Computed values

DFT (PBE) gives Co2Cu (P-3m1) a longitudinal wave velocity of the polycrystalline aggregate of 5.663 km/s, an aggregate shear-wave velocity V$_{S}$ of 3.030 km/s and a Debye temperature derived from elastic moduli of 449.6 K.

DFT (PBE) gives NbTaC$_{2}$ (Imm2) (lattice parameters set to TaNbN$_{2}$ values) a N(E) within ~0.2 eV of E$_{F}$ of 0.749 states/eV per atom and an average Fermi velocity of 3.502 10⁵ m/s.

DFT (PBE) predicts that Cr$_{2}$Na$_{6}$O$_{8}$BrCl (P4mm) has a formation energy of -1.91 eV per atom.

DFT (PBE) predicts that Ti$_{2}$HfBa$_{3}$O$_{9}$ (P4mm) has a formation energy of -3.17 eV per atom.

Experimentally, NbCrO4 (alloy, P42/mnm) has a band gap of 2.39 eV (UV-vis diffuse reflectance). r2SCAN meta-GGA predicts that NbCrO$_{4}$ (Cmmm) (alternating spin-up and spin-down (110) planes) has a calculated energy gap of 0.48 eV.

r2SCAN meta-GGA gives MoSi$_{7}$C$_{8}$ (R3m) (under uniaxial strain of +1% in the [0001] direction) a N(E) within ~0.4 eV of E$_{F}$ of 0.117 states/eV per atom, a strain energy of 1.756 meV per atom and an applied uniaxial stress (σ > 0 for tension) of 5.259 GPa.

DFT (PBE) predicts that antifluorite K$_{2}$O (remark: doubtful) has a hole effective mass (harmonic mean over directions) of 4.298 mₑ.

Experimentally, GaAs (F-43m) has a band gap of 1.43 eV (bulk). PBE+D3 gives GaAs (P6$_{3}$/mmc) a calculated energy gap of 0.00 eV.

In experiments on unstrained CdTe (sphalerite, F-43m), the band gap is 1.5 eV (at Γ). revPBE+D3(BJ) gives zinc-blende CdTe (F-43m) (-1.2% uniaxial strain along [110]) a calculated minimum vertical band gap of 0.745 eV.

HSE06 hybrid DFT gives an isolated sheet of MoWTe$_{4}$ a calculated minimum vertical band gap of 1.516 eV.

DFT (PBE) gives TlTi5Se8 (C2/m) (at 3 GPa) a N(E) within ~0.4 eV of E$_{F}$ of 0.674 states/eV per atom.

SevenNet-0 (machine-learned potential) predicts that Pt$_{8}$GeSi$_{7}$ (Pm) (under biaxial strain of +1.5% in the (100) plane) has a cell volume per atom of 15.8 Å³/atom.